Calculated properties

As measured, KUO3 (Pm-3m) has an ordered moment of 0.2 μB (for U, low-temperature neutron powder diffraction). r²SCAN+U predicts that KUO3 in Pm-3m has a maximum atomic magnetic moment μ<sub>max</sub> of 0.93 Bohr magnetons, a J<sub>s</sub> of 0.00 T and a ferromagnetic stabilization energy relative to the lowest competing magnetic order of -16 meV per magnetic atom. r2SCAN predicts that monoclinic Zn<sub>2</sub>Mn<sub>3</sub>Si<sub>5</sub>N<sub>10</sub> in No. 8 has a maximum atomic magnetic moment μ<sub>max</sub> of 3.71 Bohr magnetons, a J<sub>s</sub> of 0.00 T and a ferromagnetic stabilization energy relative to the lowest competing magnetic order of -279 meV per magnetic atom. r2SCAN gives rhombohedral KAgCaF<sub>6</sub> in No. 148 a maximum atomic magnetic moment μ<sub>max</sub> of 0.99 Bohr magnetons, a J<sub>s</sub> of 0.00 T and a ferromagnetic stabilization energy relative to the lowest competing magnetic order of -6 meV per magnetic atom. r2SCAN gives orthorhombic RuIrO<sub>4</sub> in No. 65 (remark: the magnetic order is undecided) a maximum atomic magnetic moment μ<sub>max</sub> of 0.42 Bohr magnetons, a J<sub>s</sub> of 0.00 T, an absolute value of the spin polarization at E<sub>F</sub> of 0.0 % and a ferromagnetic stabilization energy relative to the lowest competing magnetic order of -2.6 meV per magnetic atom.